Within r²SCAN, a (110) slab of Tl5Pb (space group Cmmm) is found to have a surface energy γ of 0.37 J/m2.
NaMgSb (space group P4/nmm) was studied in r2SCAN+rVV10, where its minimum anti-site pair energy equals 1.32 eV.
CeFe2Al10 (space group Cmcm) was studied in r²SCAN, where its mean E_vac for a set of vacancies equals 1.37 eV.
Ag3In(PO4)2 (space group C2/m) was studied in HSE06, where its calculated minimum direct energy gap equals 3.29 eV.
BaCu2O2 (space group I41/amd) (gap: HSE06, wavelength: 589, thickness: 500) was studied in an independent-particle absorption spectrum (r2SCAN, shifted to HSE06's gap), where its calculated absorption onset offset E_onset − Eg equals 0.17 eV, its index of refraction n for 589 nm light equals 2.37 and its Δn at 589 nm equals 0.048.
Within r²SCAN, HoCuS2 (space group Pnma) is found to have a volumetric mass density of 5.97 g cm⁻³ and an energy relative to the most stable decomposition products of -11 meV/atom.
Within rev-vdW-DF2, orthorhombic SiSe2 is found to have a magnetization M of 0.00 Bohr magnetons per atom.
alpha-V2O5 (space group Pmmn) was studied in r2SCAN+rVV10, where its volume equals 12.3 Å3/atom. As measured, V2O5 (Pmmn) has a volume of 12.91 Å³/atom (diffraction).
CdHf2N3 (space group Pnma) was studied in r²SCAN, where its volume equals 12.2 Å3/atom.
Within r2SCAN+rVV10, La5Ga2Bi (space group I4/mcm) is found to have a shear elastic modulus of 23 GPa and a Young's modulus E of 58 GPa.
karrooite (MgTi2O5) was studied in r²SCAN, where its volumetric mass density equals 3.66 g cm⁻³, its energy relative to the most stable decomposition products equals -2 meV/atom and its E_coh per atom equals 6.44 eV/atom. When MgTi2O5 (Cmcm) is measured, the density is 3.66 g/cm³.
A (201) slab of Ti4C3 (space group Cmmm) was studied in r²SCAN, where its molecular NH3 adsorption energy (DFT, r2SCAN) equals -0.98 eV.
Within r2SCAN+rVV10, interstitial copper in In2AsP (space group P-4m2) is found to have a relaxation volume of one Cu interstitial of 14.1 Å3 and a Δμ_tot of the cell upon incorporation of a single Cu atom of 0.00 Bohr magnetons.
The (30-31) surface of Ti3Al (space group P63/mmc) was studied in r²SCAN, where its electron work function equals 3.88 eV.
A (10-12) slab of ZnTe (space group P6422) was studied in r2SCAN+rVV10, where its VBM depth below vacuum equals 5.42 eV. As measured, ZnTe (phase not stated) has an ionisation energy of 5.76 eV (photothreshold).
CaMgS2 (space group R-3m) was studied in r²SCAN, where its volume equals 20.2 Å3/atom.